Task: estimate the DFT (r2SCAN) result for tetragonal MgSbSr (No. 139) (pressure: 2 GPa).
Answer: volume per atom 28.4 Å³ per atom

Task: estimate the DFT (r2SCAN) result for VBiO5 (C2/c) (-0.75% biaxial strain in the (001) plane).
Answer: a-axis lattice constant 7.194 Å, unit-cell edge length b 8.850 Å, length of lattice vector c 7.467 Å, crystal density 5.195 g/cm³, nearest-neighbor distance averaged over all atoms 1.803 Å and smallest first-neighbour distance of bismuth 2.045 Å

Q: What does DFT (r2SCAN) give for ScIrGa2 (Cmcm) (+3% uniaxial strain along [010], other dimensions held)?
A: The average DOS within approximately ±0.2 eV of the Fermi level is 0.583 states/eV per atom, the total energy per atom referenced to zero strain is 9.401 meV per atom and the σ (uniaxial, tension positive) is 5.675 GPa.

Task: estimate the SOGGA result for tetragonal AuSi3Sr (No. 107).
Answer: E_form -0.48 eV/atom

Task: estimate the hybrid DFT (HSE06) result for BaSrS2O8 (R-3).
Answer: volume per atom 14.9 Å³ per atom

Task: estimate the DFT (r2SCAN) result for B1 indium phosphide ((110) in-plane biaxial strain of +1%, no out-of-plane cell relaxation) (remark: without LO-TO splitting).
Answer: highest Γ-point phonon frequency 151 cm^-1
In the lab, unstrained InP (zinc blende (B3), F-43m) shows a highest zone-centre phonon of 306.9 cm⁻¹ (confocal micro-Raman).

Task: estimate the HSE06+D3 result for SrS2O6 (R3).
Answer: computed E_gap 7.05 eV

Q: What does PET-OMAD-S (machine-learned potential) give for CdHg4Se5 (I-4) (remark: without LO-TO splitting)?
A: The highest Γ-point phonon frequency is 183 cm^-1.